DFT results

Calculations on AgCu$_{2}$Sn in Fm$\bar{3}$m (+0.75% biaxial strain in the (001) plane) with GGA-PBEsol yield a volume of 15 Å³/atom.
Calculations on LiNaSe in F$\bar{4}$3m with GGA-PBE yield a volume of 23 Å³/atom.
Calculations on HfSe$_{4}$W in Pmn2$_{1}$ with LDA yield a volume of 21 Å³/atom.
Calculations on Cd$_{5}$Hg$_{2}$S$_{7}$ in R3m with LDA yield a volume of 25 Å³/atom.
With GGA-PBEsol, we obtain for strontium zirconium trioxide in Imma a volume of 15 Å³/atom. When SrZrO3 (Pnma) is measured, the volume is 13.79 Å³/atom (diffraction).
Calculations on diamond cubic elemental tin with vdW-DF-cx yield a volume of 35 Å³/atom. Measurements on it find a volume of 34.19 Å³/atom (diffraction).
Calculations on N$_{2}$NbZr in P$\bar{6}$m2 with PET-OMat-S (machine-learned potential) yield a volume of 12 Å³/atom.
Calculations on AlTa in P4/mmm (+2% uniaxial strain along [001]) with GGA-PBEsol yield a volume of 17 Å³/atom.
With LDA, we obtain for FeNiS$_{4}$ in P2/m (+1% uniaxial strain along [100]) a volume of 14 Å³/atom.
Calculations on Al$_{2}$GeNi$_{9}$ in P4/mmm with GGA-PBEsol yield a volume of 11 Å³/atom.
Calculations on NbSi$_{4}$Ti$_{3}$ in Pmmm (-1.2% biaxial strain in the (001) plane) with PET-OMat-S (machine-learned potential) yield a volume of 15 Å³/atom.
With rev-vdW-DF2, we obtain for mercury(I) tungstate in C2/c a volume of 17 Å³/atom.
With rigid-ion Morse (force field), we obtain for MgZnO2 in C2 a volume of 12 Å³/atom.
With PET-OMAD-S (machine-learned potential), we obtain for ordered Ge$_{0.125}$Si$_{0.875}$ in Pm a volume of 20 Å³/atom.
With MACE-MPA-0 (machine-learned potential), we obtain for CdMgO$_{3}$Zn in Cm (+1.5% biaxial strain in the (001) plane) a volume of 14 Å³/atom.
With GGA-PBE, we obtain for W6Ir5Pt in Pmm2 (at 10 GPa) a volume of 15 Å³/atom.
With r²SCAN, we obtain for ordered MgZr$_{0.5}$Ti$_{0.5}$O$_{3}$ in P4/mmm a volume of 12 Å³/atom.
With r²SCAN, we obtain for L12 Pt3Pb in Pm-3m a volume of 17 Å³/atom. When Pt3Pb (Pm-3m) is measured, the volume is 16.71 Å³/atom (diffraction).
Calculations on PbSiGe6 in Amm2 with GGA-PBEsol yield a volume of 25 Å³/atom.
With PET-OMat-S (machine-learned potential), we obtain for FePtPdNi in P2/m a volume of 13 Å³/atom.
With GGA-PBE, we obtain for MgCd4ZnTe6 in Cm (+0.5% biaxial strain in the (001) plane) a volume of 35 Å³/atom.
With PET-OMat-S (machine-learned potential), we obtain for hcp lanthanum metal a volume of 38 Å³/atom. Measurements on La (Fm-3m) find a volume of 37.13 Å³/atom (diffraction).
With SevenNet-0 (machine-learned potential), we obtain for Al$_{2}$GaO$_{6}$Y in R3 a volume of 10 Å³/atom.
With GGA-PBE, we obtain for cubic potassium metaniobate (+1% biaxial strain in the (001) plane) a volume of 13 Å³/atom. Measurements on unstrained KNbO3 (P4mm) find a volume of 12.98 Å³/atom (diffraction).
With r²SCAN, we obtain for AuLi$_{2}$P in P6$_{3}$/mmc (+2.4% biaxial strain in the (0001) plane) a volume of 16 Å³/atom.
With SevenNet-l3i5 (machine-learned potential), we obtain for AgAuSn$_{8}$ in C222 (-1.5% biaxial strain in the (001) plane) a volume of 26 Å³/atom.
With SevenNet-l3i5 (machine-learned potential), we obtain for caesium antimony iodide in P$\bar{3}$m1 (+2.4% biaxial strain in the (0001) plane) a volume of 52 Å³/atom. In the lab, unstrained Cs3Sb2I9 (P-3m1) shows a volume of 46.04 Å³/atom (diffraction).
With GGA-PBEsol, we obtain for corundum V2O3 in R-3c (-2.4% uniaxial strain along [0001]) a volume of 9 Å³/atom. Experiment gives unstrained V2O3 (R-3c) a volume of 9.91 Å³/atom (diffraction).
Calculations on FeNi in R$\bar{3}$m (+1% uniaxial strain along [11-20]) with MEAM (force field) yield a volume of 12 Å³/atom. Experiment gives unstrained FeNi (P4/mmm) a volume of 11.49 Å³/atom (diffraction).
Calculations on potassium graphitide in P6/mmm with GGA-PBEsol yield a volume of 12 Å³/atom.
Calculations on CoHf$_{2}$Mn in P4/mmm (P4/mmm order with 67% unlike pairs) with SevenNet-l3i5 (machine-learned potential) yield a volume of 16 Å³/atom.
With r²SCAN+D3(BJ)-ATM, we obtain for SnSi5C6 in P3m1 (-3% uniaxial strain along [0001]) a volume of 11 Å³/atom.